First-principles data

PET-OMat-S (machine-learned potential) predicts that Fe3Au5 intermetallic (Cmmm) has an E_form of 0.1 eV per atom.
HSE gives ScGaGe (Cmcm) (on the lattice of ScSiGe) an electronic density of states near the Fermi level (within about 0.2 eV) of 0.300 states/eV per atom, a Hill shear modulus of 39.17 GPa, a VRH Young's modulus of 104.1 GPa, a VRH Poisson's ratio of 0.329, a longitudinal sound speed in the polycrystalline material of 5.099 km/s and a transverse acoustic velocity vT in polycrystalline form of 2.576 km/s.
HSE predicts that gadolinium oxide (Gd2O3) (P6_3/mmc) has a Hill shear modulus of 56.39 GPa, a VRH Young's modulus of 148.6 GPa, a single-crystal elastic constant C11 of 233.4 GPa, a single-crystal elastic constant C12 of 137.3 GPa, a single-crystal elastic constant C13 of 79.81 GPa and a single-crystal elastic constant C33 of 186.8 GPa. As measured, Gd2O3 (C2/m) has a Young's modulus of 157 GPa (powder, sonic resonance). As measured, Gd2O3 (monoclinic, C2/m) has a shear modulus of 58 GPa (polycrystal, 293 K, zero porosity, read from graph).
GGA-PBEsol gives hafnium niobium nitride (HfNb4N5) (C2/m) an E_form of -1.4 eV per atom.
r²SCAN gives Cd4SeSPo2 (Ama2) a relative energy E_rel (reference: I-4 ordering) of 11.70 meV atom⁻¹.
GGA-PBEsol predicts that Sr2La2NiW2O12 (R-3m) has an average volume per atom of 12 Å³/atom.
TASK gives CH4N2S (P2_12_12) an electron band mass of 1.56 m_0.
PBEsol+D3 predicts that silver gallium sulfide (AgGaS2) (P3m1) (remark: doubtful: it includes the strain energy of another functional's geometry) has an E_form of -0.5 eV per atom. In experiments on AgGaS2 (I-42d), the formation enthalpy is -302.8 kJ/mol (298 K, EMF).
HSE06+D3(BJ) gives CH7P7O4 (Pc) (at 3 GPa) (remark: doubtful) a directionally averaged hole effective mass (harmonic mean) of 1.157 m_0.
GGA-PBEsol predicts that VRh6In (P4/mmm) has a single-crystal elastic constant C33 of 340.1 GPa, a single-crystal elastic constant C44 of 137.6 GPa, a VRH Poisson's ratio of 0.298, a longitudinal sound speed in the polycrystalline material of 5.888 km/s, a transverse acoustic velocity vT in polycrystalline form of 3.159 km/s and a θD^el of 435.3 K.
MACE-MPA-0 (machine-learned potential) gives titanium nickel silicide (TiNi3Si2) (P-6m2) an E_form of -0.3 eV per atom.
N12 predicts that Mn4Ga intermetallic (I4/m) (remark: doubtful: it includes the strain energy of another functional's geometry) has an E_form of -0.1 eV per atom.